First-principles data

orthorhombic ordered MoS0.5Se1.5 (Imm2), +2% biaxial strain in the (010) plane
functional: GFN1-xTB (tight binding)
remark: doubtful: it relaxed to a cell whose proportions differ from the given one's by over 8%
computed minimum direct energy gap: 0.799 eV

cubic PbTiO3
functional: LDA
computed minimum direct energy gap: 1.536 eV

spinel TiS2
functional: HSE06
computed minimum direct energy gap: 0.225 eV

rhombohedral Cd2Zn3S3Se2 (R3m)
functional: LDA
computed minimum direct energy gap: 1.091 eV

orthorhombic Ga3PSb2 (Imm2)
functional: r2SCAN
computed minimum direct energy gap: 0.510 eV

hexagonal MgO (magnesium oxide) (P6_3/mmc)
functional: HSE06@PBE
computed minimum direct energy gap: 4.346 eV
experiment: MgO (Fm-3m): band gap = 7.8 eV

ZB GaAs
functional: HSE06@PBE
computed minimum direct energy gap: 0.865 eV
experiment: band gap = 1.43 eV (sphalerite, at Γ)

orthorhombic CdZnH2F2 (Cmmm)
functional: PBE
computed minimum direct energy gap: 1.346 eV

tetragonal CaSc2ZrO6 (calcium scandium zirconium oxide) (I-42m), at 5 GPa
functional: PBEsol
computed minimum direct energy gap: 2.647 eV

tetragonal Ba2SrSn3O9 (barium strontium tin oxide) (P4/mmm)
functional: vdW-DF-cx
computed minimum direct energy gap: 1.328 eV

tetragonal Ba2SnTiO6 (barium tin titanium oxide) (P4/mmm)
functional: TPSS
computed minimum direct energy gap: 2.106 eV

ilmenite-type LiAsO3, +0.8% biaxial strain in the (0001) plane
functional: PBEsol
computed minimum direct energy gap: 3.664 eV